[r²SCAN+rVV10] potassium tungsten oxide (KWO3) [No. 221]: mean density of states in a window of roughly ±0.4 eV centred on E_F = 0.197 states/eV per atom
[AM05] Si4Ge3C [No. 215], neutral Ge vacancy, 32-atom supercell: mean density of states in a window of roughly ±0.4 eV centred on E_F = 0.252 states/eV per atom
[r2SCAN meta-GGA] SnSi5Ge5C [No. 6], neutral native Ge interstitial, vs. pure elements, 24 atoms/cell (remark: doubtful: it includes the strain energy of another functional's geometry): ΔE_f = 1.2 eV
[DFT (PBEsol)] zirconium nitride (ZrN) [No. 194]: bulk modulus B_0 = 265 GPa [experiment: ZrN (Fm-3m): bulk modulus = 216 GPa (single crystal, from measured single-crystal elastic constants)]
[DFT-LDA] ScBiO2Se [No. 63]: electron band mass = 0.52 m_e
[DFT-LDA] GeSi5 [No. 12]: volume per atom = 20 Å³/atom
[DFT (PBEsol)] tungsten chromium oxide (WCr3O8) [No. 65], neutral Cr vacancy (site 1 of 2), vs. pure elements, 24 atoms/cell: ΔE_f = 4.9 eV
[WC] rhombohedral LaOF: formation energy = -4.0 eV atom⁻¹ [experiment: formation enthalpy = -1211 kJ/mol (powder, 298 K, oxide melt drop solution calorimetry)]
[DFT (PBEsol)] intermetallic NbW4 [No. 139]: mean density of states in a window of roughly ±0.2 eV centred on E_F = 0.342 states/eV per atom
[DFT (PBE)] Ta2W2CN3 [No. 156], N-site Se (next to 6 W), 1 out of 12 (remark: doubtful: it includes the strain energy of another functional's geometry): substitutional energy = 4.6 eV
[rev-vdW-DF2] Pb2SSe [R-3m], (11-20) surface, 6.5 Å film: WF = 4.3 eV
[HSE06 hybrid DFT] beta-SiC: theoretical band gap = 2.3 eV [experiment: band gap = 2.2 eV (β (cubic, diamond-type))]
[DFT (PBEsol)] Th2N2Se [No. 139], Se-site Br, 1 out of 5: substitutional energy = 0.9 eV
[r2SCAN meta-GGA] WGeSi [No. 63], (010) slab, d_slab = 4.0 Å: theoretical band gap = 0.0 eV
[SevenNet-0 (machine-learned potential)] intermetallic BaFe2Al9 [No. 191], Fe-site Ga, 1 out of 4: substitutional energy = 1.9 eV
[r²SCAN+rVV10] MgSn4GeO6 [Pmm2], N substituting for O (next to 2 Mg), 1 in 12: substitutional energy = 4.0 eV
[AM05] CrCTe [No. 31], (100) slab, d_slab = 6.8 Å: mean density of states in a window of roughly ±0.2 eV centred on E_F = 0.295 states/eV per atom, spin polarization ratio near the Fermi energy = 92.80 %, largest single-site spin moment (m_max) = 2.237 Bohr magnetons
[DFT (PBE)] SnGeO4 [Cmmm], (100) surface, 6.5 Å film: specific surface energy = 0.8 J m-2
[DFT-LDA] α-SnO, isolated sheet, layer count 1: ionisation energy = 5.5 eV [experiment: SnO (P4/nmm): ionisation energy = 4.65 eV (film, p-type, measured in air, photoelectron spectroscopy in air)]
[r2SCAN meta-GGA] NaLaOSe [R3m], neutral Se vacancy, 28-atom cell: theoretical widest gap in the density of states around E_F = 1.632 eV, theoretical HOMO-LUMO energy gap ΔE_HL = 1.074 eV
[optB88-vdW] HfSnS2Se2 [No. 6], isolated sheet, layer count 1 (remark: doubtful: it includes the strain energy of another functional's geometry): formation energy = -0.9 eV atom⁻¹
[DFT (PBEsol)] Ta2Nb2C3N [No. 156]: volume per atom = 11 Å³/atom
[PBE+D3(BJ)] titanium molybdenum platinum sulfide (TiMo2PtS8) [No. 156]: cell length a = 3.228 angstrom, c-axis length = 23.53 angstrom
[DFT (PBEsol)] intermetallic IrCoNiAl3 [No. 99], neutral Ni vacancy, vs. pure elements, 24 atoms/cell: ΔE_f = 1.2 eV